Calculated properties

When Lu2O2Se (space group P63/mmc) is calculated with HSE, the calculated largest gap near E_F is 3.009 eV and the calculated occupied-unoccupied gap is 3.009 eV.
We ran HSE on Hg substituting for Ag in Ag2SnSSe2 (space group Cm) (1 in 12) and found that its calculated largest gap near E_F is 0.591 eV and its calculated occupied-unoccupied gap is 0.000 eV.
We ran HSE on chlorine at the bromine position (Cl_Br) in Ag2HgBr4 (space group I-42m) (1 in 20) and found that its calculated largest gap near E_F is 2.551 eV and its calculated occupied-unoccupied gap is 2.551 eV.
We ran HISS on In6As5Sb (space group P-4m2) and found that its calculated largest gap near E_F is 0.661 eV and its calculated occupied-unoccupied gap is 0.661 eV.
When fluorine at the oxygen position (F_O) (site 4 of 4) in monazite-type CaSeO4 (space group P21/c) (1 in 16) is calculated with HSE, the calculated largest gap near E_F is 3.000 eV, the calculated occupied-unoccupied gap is 2.176 eV, the net spin magnetic moment per cell is 1 μ_B and the highest spin moment of any atom is 0.252 μ_B.
When an isolated sheet of CaSb2F12 is calculated with HSE, the calculated largest gap near E_F is 7.539 eV and the calculated occupied-unoccupied gap is 7.539 eV.
We ran r2SCAN+D3(BJ) on La2Zr2O7 (space group Fd-3m) and found that its calculated largest gap near E_F is 4.610 eV and its calculated occupied-unoccupied gap is 4.610 eV.
Experimentally, AgCd2GaS4 (Pmn21) has a band gap of 2.15 eV (300 K). We ran r2SCAN+rVV10 on AgCd2GaS4 (space group Pmn21) and found that its calculated largest gap near E_F is 1.534 eV and its calculated occupied-unoccupied gap is 1.534 eV.
When a neutral barium monovacancy (V_Ba) in Ba6ZrS8 (space group Fm-3m) (30-atom cell) is calculated with RS-DDH, the calculated largest gap near E_F is 2.413 eV, the calculated occupied-unoccupied gap is 0.135 eV, the net spin magnetic moment per cell is 2 μ_B and the highest spin moment of any atom is 0.359 μ_B.
We ran r2SCANh on Ge9Si5 (space group Cm) and found that its calculated largest gap near E_F is 1.160 eV and its calculated occupied-unoccupied gap is 1.160 eV.
When silver at the silicon position (Ag_Si) in Ni2SiO4 (space group Fd-3m) (1 in 4) is calculated with HSE, the calculated largest gap near E_F is 1.773 eV, the calculated occupied-unoccupied gap is 0.000 eV, the net spin magnetic moment per cell is 13 μ_B and the highest spin moment of any atom is 1.691 μ_B.
When arsenic at the sulfur position (As_S) (site 2 of 2) in a sheet of Mo2S2SeTe (8.33% As) is calculated with HSE, the calculated largest gap near E_F is 1.606 eV and the calculated occupied-unoccupied gap is 0.000 eV.